When ThO2 (Fm-3m) is measured, the highest zone-centre phonon is 465.7 cm⁻¹ (Raman).
Q: What does r2SCAN meta-GGA give for ThO2 [P42/mnm] (remark: without LO-TO splitting)?
A: The highest optical phonon frequency at Γ is 665 cm⁻¹.

Q: What does DFT (PBE) give for Bi2InGaO6 [P-6m2]?
A: The lattice parameter a is 3.715 Å, the lattice constant c is 12.44 Å, the volumetric mass density is 7.804 g cm⁻³ and the mean nearest-neighbor separation is 2.116 Å.

Q: What does DFT (PBEsol) give for Mg3ZnSi2O8 [R-3m] (+0.8% biaxial strain in the (0001) plane)?
A: The CBM effective mass is 0.33 m0.

When YFeO3 (Pnma) is measured, the longitudinal speed of sound is 6.9 km/s (single crystal) and the transverse speed of sound is 4.1 km/s (single crystal, 298 K).
Q: What does DFT (PBE) give for YFO [#221]?
A: The C<sub>12</sub> is 124.7 GPa, the C<sub>44</sub> is 62.38 GPa, the Hill-averaged Poisson ratio is 0.328, the longitudinal sound velocity v<sub>l</sub> (polycrystalline) is 6.790 km/s, the transverse wave speed c<sub>T</sub> in a polycrystalline solid is 3.438 km/s and the Debye temperature derived from elastic moduli is 520.6 K.